Computed values

Task: estimate the r²SCAN+D3(BJ)-ATM result for tetragonal ZnInGaSe<sub>4</sub> in I-4.
Answer: average ε<sub>∞</sub> 6.864 and isotropically averaged refractive index n(λ → ∞) 2.620

Q: What does r²SCAN give for ZrHfGe2Sb2 in P4mm (on the lattice of ZrNbGe2Sb2) (remark: doubtful)?
A: The c-axis Drude plasma frequency is 2.487 eV and the ρ<sub>0λ</sub> along c is 59.02 10⁻¹⁶ Ω m².

Q: What does r²SCAN give for Nb6C2ON3 in Cm (-2.4% biaxial strain in the (001) plane)?
A: The a-axis lattice constant is 10.31 angstrom, the cell length b is 5.717 angstrom, the lattice parameter c is 5.252 angstrom, the mass per unit volume is 7.791 g cm⁻³, the nearest-neighbor distance averaged over all atoms is 2.075 angstrom and the smallest first-neighbour distance of carbon is 2.072 angstrom.

Task: estimate the HSE result for SnSi2Ge2 in Cm (at 1.5 GPa).
Answer: calculated band gap E<sub>g</sub> 0.77 eV

Q: What does GGA-PBEsol give for orthorhombic Mg<sub>2</sub>SnO<sub>4</sub> in Pbam (remark: without LO-TO splitting)?
A: The highest optical phonon frequency at Γ is 675 cm⁻¹.

Task: estimate the HSE result for monoclinic ordered PbGe<sub>0.25</sub>Sn<sub>0.75</sub> in P2.
Answer: density of states N(E) averaged over approximately E<sub>F</sub> ± 0.2 eV 0.122 states/eV per atom, polycrystalline shear modulus in the Voigt-Reuss-Hill approximation 18.29 GPa, VRH-averaged elastic modulus E 47.04 GPa, Poisson's ratio (Hill) 0.286, polycrystalline longitudinal elastic wave velocity v<sub>l</sub> 2.928 km s⁻¹ and isotropic aggregate V<sub>S</sub> 1.602 km s⁻¹

Task: estimate the PET-OMAD-S (machine-learned potential) result for tetragonal HfV<sub>3</sub>P<sub>2</sub> in I4mm ((110)-plane biaxial strain: -0.75%).
Answer: softest optical mode frequency at q = 0 (negative if unstable) 125.4 cm⁻¹

Q: What does LAK give for Pt2Sn in I4/mmm?
A: The density of states N(E) averaged over approximately E<sub>F</sub> ± 0.2 eV is 0.343 states/eV per atom and the average Fermi velocity is 10.64 10⁵ m/s.

Task: estimate the PET-MAD-S 1.6 (machine-learned potential) result for MoAs2 in C2/m (-1.6% biaxial strain in the (001) plane).
Answer: cell volume per atom 16.8 Å³/atom
Measurements on unstrained MoAs2 (C2) find a volume of 16.77 Å³/atom (diffraction).

Q: What does r²SCAN give for tetragonal Ca<sub>2</sub>Ag<sub>3</sub>AuIn<sub>2</sub> in P-4m2?
A: The formation energy per atom is -0.40 eV atom⁻¹.

Q: What does HSE give for Ti2NbZn in I4/mmm (remark: doubtful: it includes the strain energy of another functional's geometry)?
A: The formation energy per atom is -0.04 eV atom⁻¹.

Task: estimate the LAK result for tetragonal LiIn<sub>2</sub>PS<sub>2</sub> in I-4m2.
Answer: electron effective mass 0.21 m_e